DFT results

TiGa3N4 in Pm-3m
functional: GGA-PBEsol
near-Fermi-level density of states (DOS, window half-width ≈ 0.2 eV): 0.266 states/eV per atom

GST124 in R-3m, biaxial ε_∥ = +1%, (10-10) plane
functional: GGA-PBEsol
strain energy E_s: 1.187 meV per atom
direction-averaged in-plane stress σ_ip (positive for tension): 0.680 GPa

CsBa2AsCl2 in P-6m2, uniaxial [11-20] strain of +2.25%, laterally clamped
functional: GW (G₀W₀@PBE)
theoretical electronic band gap: 1.7 eV

δ′-NbN in P63/mmc
functional: GGA-PBEsol
mean atomic volume: 11 Å³/atom
measured: volume 10.55 Å³/atom (diffraction)

rock-salt SrTe in Fm-3m, +1% uniaxial strain along [111]
functional: AM05+SOC
theoretical min. direct gap: 2.249 eV
measured: unstrained SrTe (Fm-3m): smallest direct gap 3.6 eV (optical spectroscopy)

CdCuCo4O8 in F-43m
functional: CHGNet 0.3.0 (machine-learned potential)
mean atomic volume: 10 Å³/atom

AgGaSSe in P-6m2
functional: PBE+D3
near-Fermi-level density of states (DOS, window half-width ≈ 0.2 eV): 0.392 states/eV per atom

Ga4AlPAs4 in Cm
functional: GGA-PBEsol
directional harmonic mean hole mass ⟨1/m_h*⟩⁻¹: 0.135 m_e

PdTiSi2 in Pmn21
functional: GGA-PBEsol
density: 5.774 g cm⁻³
⟨d_NN⟩: 2.519 Å
lattice parameter a: 3.451 Å
b: 5.515 Å
c-axis lattice parameter: 6.360 Å
mean bond length between the Ti site and its 10 nearest neighbours: 2.703 Å

CuBiO2 in Immm, -2.25% biaxial strain in the (010) plane
functional: r2SCAN meta-GGA
theoretical min. direct gap: 0.917 eV

WMo3SeTe7 in P3m1, +1.5% [11-20] uniaxial strain
functional: rev-vdW-DF2
strain energy E_s: 1.979 meV per atom
axial stress under uniaxial loading (tensile positive): 1.739 GPa

Sr6GaAs5 in P63/mcm
functional: optB88-vdW
electron band mass: 0.30 m_e

Zr3TiO8 in Amm2, pressure: 12 GPa
functional: DFT-LDA
electron band mass: 1.13 m_e

Rb4PdPtC4 in C2/m, +4.5% [010]/[100] shear strain
functional: CHGNet 0.3.0 (machine-learned potential)
strain energy E_s: 1.123 meV per atom
tangential stress: 0.299 GPa

Ta3Nb2C5 in Cm, +0.5% [001] uniaxial strain
functional: GGA-PBEsol
mean atomic volume: 11 Å³/atom

delta-hafnium mononitride
functional: DFT-LDA
remark: without LO-TO splitting
highest Γ-point phonon frequency: 516 cm-1